DFT results

Ca2SiGeO6 (space group #225) by rigid-ion Morse (force field) => bulk modulus K 224 GPa
Ca2TeF2 (space group I4/mmm) by PBEsol => Debye temperature (elastic) 334.3 K
CuAg3Si2Se6 (space group #1), at p = 1.5 GPa by DD-r2SCANH => computed energy band gap 1.78 eV
TaSi2CGe2 (space group #44) by HSE06 => DOS within ~0.2 eV of EF 0.272 states/eV per atom
La4Pt4SbAs3 (space group #44) by MACE-MPA-0 (machine-learned potential) => volume per atom 23.7 Å^3/atom
monoclinic WP2 by PET-OMat-S (machine-learned potential) => volume per atom 14.9 Å^3/atom [measured: volume 14.60 Å³/atom (diffraction)]
MgLa2 (space group Cmcm), -1% biaxial strain in the (001) plane by PBEsol => DOS within ~0.2 eV of EF 1.071 states/eV per atom, strain energy per atom 1.215 meV/atom, mean in-plane normal stress in the tension-positive convention -0.655 GPa
Mg2CuAlSe4 (magnesium copper aluminum selenide) (space group #121), (100) plane strained biaxially by -1.5% by DD-r2SCANH => computed min. direct gap 3.293 eV